First-principles data

K2PtCl6-type Rb2ZrCl6, (111) surface, terminated by RbCl3 over Zr, from the bulk band edges; r2SCAN+rVV10; E_vac − E_VBM 7.15 eV
orthorhombic BaSr2ZnO4 (Cmcm, No. 63), (130) surface, terminated by a half layer of Zn over Ba, from the bulk band edges; DFT-r2SCAN; E_vac − E_VBM 3.82 eV
rhombohedral Cs3(B12H12)Br (R-3m, No. 166), (10-11) surface, terminated by a half layer of Cs2Br over H, from the bulk band edges; DFT-HSE06; E_vac − E_VBM 6.30 eV
Ca5CoO6 (C2/m), (10-1) surface, ending in Ca5CoO6 over Ca5CoO6, from the bulk band edges; r2SCAN+U; E_vac − E_VBM 4.15 eV
rhombohedral Li16Ta2ON8 (R-3, No. 148), (0001) surface, terminated by 3 Li over 3 N, from the bulk band edges; DFT-HSE06; E_vac − E_VBM 3.94 eV
Sn2WO5 (P21/c), (010) surface, ending in O over Sn, from the bulk band edges; r2SCAN+rVV10; E_vac − E_VBM 6.20 eV
orthorhombic ZnTa2O6 (Pbcn, No. 60), (131) surface, terminated by 2 O over O and 2 O, from the bulk band edges; DFT-HSE06; E_vac − E_VBM 8.51 eV
monoclinic Sr3CuIrO6 (C2/c, No. 15), (110) surface, terminated by O over Sr, from the bulk band edges; DFT-HSE06; E_vac − E_VBM 4.09 eV
α-BaZn2As2 (Pnma, No. 62), (001) surface, terminated by As over Zn, from the bulk band edges; DFT-HSE06; E_vac − E_VBM 4.54 eV
anatase (TiO2), (001) surface, terminated by O over Ti, from the bulk band edges; DFT-r2SCAN; E_vac − E_VBM 7.20 eV [observed: ionisation energy 7.99 eV ((001) face, photoelectron spectroscopy)]
BiInS (C2/m), (40-1) surface, ending in Bi over InS, from the bulk band edges; DFT-HSE06; E_vac − E_VBM 5.13 eV
monoclinic Ag3P11 (Cm, No. 8), (20-1) surface, terminated by 2 P over Ag, from the bulk band edges; DFT-HSE06; E_vac − E_VBM 4.97 eV
monoclinic C14H16Ag2F6N6O8S2 (C2/m, No. 12), (20-1) surface, terminated by F over C, 2 F, 2 O, S, 2 H, OH, O, H, 2 H, CH2 and 3 C, from the bulk band edges; DFT-HSE06; E_vac − E_VBM 6.72 eV
Lu2Ru2O7 (Fd-3m), (110) surface, ending in half a plane of O over half a plane of LuRu, half a plane of O and LuRuO3, from the bulk band edges; DFT-r2SCAN; E_vac − E_VBM 4.57 eV
orthorhombic ZrSe3 (Cmcm, No. 63), (110) surface, terminated by Se over Zr, from the bulk band edges; r2SCAN+rVV10; E_vac − E_VBM 5.22 eV
cubic FeN (F-43m, No. 216), (111) surface, terminated by Fe over N, from the bulk band edges; DFT-r2SCAN; E_vac − E_VBM 4.42 eV
tetragonal Mg7NiO8 (P4/mmm, No. 123), (201) surface, terminated by Mg2O2 over MgNiO2, from the bulk band edges; r2SCAN+U; E_vac − E_VBM 5.22 eV
KAsF6 (R-3), (11-20) surface, ending in F over F and F, from the bulk band edges; DFT-HSE06; E_vac − E_VBM 11.42 eV
Ba8Bi4OF2 (I4/mmm), (001) surface, ending in Ba over Bi, from the bulk band edges; DFT-HSE06; E_vac − E_VBM 2.81 eV
tetragonal Ta2Co2AlSb (I-42d, No. 122), (101) surface, terminated by a half layer of Co over TaSb, Co and TaAl, from the bulk band edges; DFT-HSE06; E_vac − E_VBM 4.76 eV
monoclinic CaS3O10 (P21/c, No. 14), (001) surface, terminated by O (out of 3 O) over O, S, O, 2 O (out of 3 O), SO, O, O, CaO2, 2 S, CaO2, O, O, SO, 3 O, O, S, O, O, S, O, 3 O, SO and 2 O, from the bulk band edges; DFT-r2SCAN; E_vac − E_VBM 9.19 eV
rhombohedral Zn2GeO4 (R-3, No. 148), (10-11) surface, terminated by O over Zn, Ge, O, Zn (out of ZnO) and 2 O, from the bulk band edges; DFT-HSE06; E_vac − E_VBM 8.66 eV
wurtzite InSb, (21-30) surface, terminated by InSb over InSb, from the bulk band edges; DFT-HSE06; E_vac − E_VBM 4.73 eV [observed: InSb (F-43m): ionisation energy 4.77 eV (photothreshold)]
trigonal KCdZn2(BO3)2F (P-31c, No. 163), (0001) surface, terminated by Zn over BO3, from the bulk band edges; DFT-r2SCAN; E_vac − E_VBM 6.22 eV